Computed values

Pb₅SSe₄ (space group R3m)
functional: DFT (r2SCAN)
remark: without LO-TO splitting
maximum zone-center phonon frequency (no LO-TO splitting): 246 cm^-1

Zr₃N₂ (space group R3̄m), uniaxial [11̄00] strain of -1.2%
functional: DFT (r2SCAN)
remark: without LO-TO splitting
maximum zone-center phonon frequency (no LO-TO splitting): 489 cm^-1

CdHg₂STe₂ (space group C222)
functional: Stillinger-Weber (force field)
remark: doubtful: it relaxed to a cell whose proportions differ from the given one's by over 8%; without LO-TO splitting
maximum zone-center phonon frequency (no LO-TO splitting): 320 cm^-1

Sr2NiCu (space group R3m)
functional: MACE-MPA-0 (machine-learned potential)
remark: without LO-TO splitting
maximum zone-center phonon frequency (no LO-TO splitting): 183 cm^-1

ScGe2 (space group Cmcm), +3.6% uniaxial strain along [001]
functional: PET-OMAD-S (machine-learned potential)
remark: without LO-TO splitting
maximum zone-center phonon frequency (no LO-TO splitting): 259 cm^-1

InGa₂Sb₃ (space group P6₃mc)
functional: N12
remark: without LO-TO splitting
maximum zone-center phonon frequency (no LO-TO splitting): 207 cm^-1

Sr₂BaAl (space group P4mm)
functional: SevenNet-0 (machine-learned potential)
remark: without LO-TO splitting
maximum zone-center phonon frequency (no LO-TO splitting): 163 cm^-1

HfTaGaC (space group P3̄m1)
functional: DFT-PBEsol
remark: without LO-TO splitting
maximum zone-center phonon frequency (no LO-TO splitting): 664 cm^-1

2H-WSe₂, uniaxial [0001] strain of -3%
functional: r2SCAN+D3(BJ)
remark: without LO-TO splitting
maximum zone-center phonon frequency (no LO-TO splitting): 313 cm^-1
lab value: unstrained WSe2 (P63/mmc): highest zone-centre phonon = 310 cm⁻¹ (resonant Raman scattering)

NaAg4Cl5 (space group I4/mmm)
functional: PET-MAD-S 1.6+D3(BJ) (machine-learned potential)
remark: without LO-TO splitting
maximum zone-center phonon frequency (no LO-TO splitting): 208 cm^-1

ZnSc2SnN4 (space group I-4), on the lattice of ZnAl2SnN4
functional: DFT (r2SCAN)
remark: without LO-TO splitting
maximum zone-center phonon frequency (no LO-TO splitting): 766 cm^-1

KHgBiF₆ (space group P6̄)
functional: SevenNet-l3i5 (machine-learned potential)
remark: without LO-TO splitting
maximum zone-center phonon frequency (no LO-TO splitting): 391 cm^-1